AgSr2O2Br in R-3m, Pb-on-Ag substitution (Pb_Ag), substituted fraction x = 1/4 by HSE06 → computed largest spacing between adjacent energy levels near the Fermi level 1.511 eV, computed HOMO-LUMO gap 0.836 eV, total spin magnetic moment of the cell 1 μ_B, largest local spin magnetic moment μ_spin 0.226 μ_B
Bi5AuCa8 in I-4, Na-on-Ca substitution (Na_Ca) (site 1 of 2), with 6.25% sodium by HSE06 → computed largest spacing between adjacent energy levels near the Fermi level 0.731 eV, computed HOMO-LUMO gap 0.000 eV
barium orthotitanate in P21/c, Sb-on-Ti substitution (Sb_Ti), substituted fraction x = 1/4 by HSE06 → computed largest spacing between adjacent energy levels near the Fermi level 2.020 eV, computed HOMO-LUMO gap 1.686 eV, total spin magnetic moment of the cell 1 μ_B, largest local spin magnetic moment μ_spin 0.260 μ_B
AgCa2NaBr6 in R3, Lu-on-Ca substitution (Lu_Ca) (site 1 of 2), substituted fraction x = 1/6 by HSE06 → computed largest spacing between adjacent energy levels near the Fermi level 3.488 eV, computed HOMO-LUMO gap 0.574 eV, total spin magnetic moment of the cell 1 μ_B, largest local spin magnetic moment μ_spin 0.303 μ_B
chalcopyrite CuGaS2 in I-42d, Zn substituting for Ga, 1 in 8 by HSE06 (remark: doubtful) → computed largest spacing between adjacent energy levels near the Fermi level 2.205 eV; vs measured: undoped CuGaS2 (I-42d): band gap = 2.46 eV (single crystal, 110 K, direct, A transition, E parallel c, stoichiometric yellow crystal, reflection)
2H-WTe2 in P63/mmc, Ti substituting for W, 12.5% Ti by r2SCAN+rVV10 (remark: doubtful) → computed largest spacing between adjacent energy levels near the Fermi level 0.313 eV; vs measured: WTe2 (1T' monolayer, Pmn21): band gap = 0.06 eV (monolayer, film, ARPES)
CdAl2S3Se in P1, neutral Cd-on-Al antisite (site 1 of 2), 35-atom cell by HSE06 → computed largest spacing between adjacent energy levels near the Fermi level 3.022 eV, computed HOMO-LUMO gap 0.115 eV, total spin magnetic moment of the cell 1 μ_B, largest local spin magnetic moment μ_spin 0.266 μ_B
In3P2As in Pm, Sb-on-P substitution (Sb_P) (site 3 of 4), with 25% antimony by HSE06 → computed largest spacing between adjacent energy levels near the Fermi level 0.305 eV, computed HOMO-LUMO gap 0.305 eV
NpNa4O5 in I4/m, P-on-O substitution (P_O) (6-fold site), substituted fraction x = 1/20 by HSE06 → computed largest spacing between adjacent energy levels near the Fermi level 1.445 eV, computed HOMO-LUMO gap 0.996 eV, total spin magnetic moment of the cell 3 μ_B, largest local spin magnetic moment μ_spin 1.288 μ_B
CdInGaO4 in Cm, N substituting for O (next to 2 Cd, 1 Ga and 1 In), 1 in 16 by HSE06 → computed largest spacing between adjacent energy levels near the Fermi level 1.633 eV, computed HOMO-LUMO gap 1.633 eV, total spin magnetic moment of the cell 1 μ_B, largest local spin magnetic moment μ_spin 0.668 μ_B
PbCdZn2Se4 in I-4, In substituting for Pb, 1 in 4 by HSE06 → computed largest spacing between adjacent energy levels near the Fermi level 0.573 eV, computed HOMO-LUMO gap 0.000 eV
PtGeTe in P213, neutral Ge vacancy (V_Ge), cell size N_atoms = 24 by HSE12s → computed largest spacing between adjacent energy levels near the Fermi level 0.383 eV, computed HOMO-LUMO gap 0.383 eV